Calculated properties

## orthorhombic WTiO5 (Amm2, no. 38)
PBEsol results
atomic volume: 12.9 Å³/atom

## IrGe (Pnma), at 9 GPa
PBEsol results
atomic volume: 14.8 Å³/atom
observed: IrGe (Pnma) at ambient pressure: volume 15.37 Å³/atom (diffraction)

## tetragonal tungsten tetrabromide oxide (WOBr4) (I4, no. 79), -1.5% biaxial strain in the (001) plane
LDA results
remark: doubtful
atomic volume: 22.9 Å³/atom

## trigonal Ge2SnS3 (P-3m1, no. 164)
r2SCAN results
atomic volume: 21.2 Å³/atom

## Chevrel-phase Mo3Te4, +1% uniaxial strain along [0001]
r2SCAN results
atomic volume: 26.6 Å³/atom
observed: unstrained Mo3Te4 (R-3): volume 24.94 Å³/atom (293 K, diffraction)

## tetragonal NiPdCo2Fe6 (P4mm, no. 99)
EAM (force field) results
remark: doubtful: it relaxed to a cell whose proportions differ from the given one's by over 8%
atomic volume: 11.8 Å³/atom

## tetragonal FeCe2O4 (I4/mmm, no. 139)
PBEsol results
atomic volume: 12.3 Å³/atom

## orthorhombic IrTiZr (Imma, no. 74), -1% biaxial strain in the (001) plane
PET-MAD-S 1.6 (machine-learned potential) results
atomic volume: 17.7 Å³/atom

## trigonal Al2Ga2NP3 (P3m1, no. 156)
HSE06 results
atomic volume: 17.7 Å³/atom

## Ba2PBr (R-3m)
SevenNet-l3i5 (machine-learned potential) results
atomic volume: 37.9 Å³/atom

## monoclinic Nb2TaSi3Ge3 (C2, no. 5)
HSE06 results
atomic volume: 15.2 Å³/atom

## tetragonal TaZr4C5 (I4/m, no. 87)
PET-OMat-S (machine-learned potential) results
atomic volume: 12.6 Å³/atom

## orthorhombic ZnMg2HgTe4 (Pmm2, no. 25)
r2SCAN results
atomic volume: 32.8 Å³/atom

## Hf2SnO (Fdd2), at 2 GPa
HSE06 results
atomic volume: 17.9 Å³/atom

## Ta2SnO6 (C2/c), -2% uniaxial strain along [010]
r2SCAN+D3(BJ)-ATM results
atomic volume: 12.8 Å³/atom
observed: unstrained Ta2SnO6 (Cc): volume 12.85 Å³/atom (diffraction)

## NaBeBi (P4/nmm)
SevenNet-0 (machine-learned potential) results
atomic volume: 24.3 Å³/atom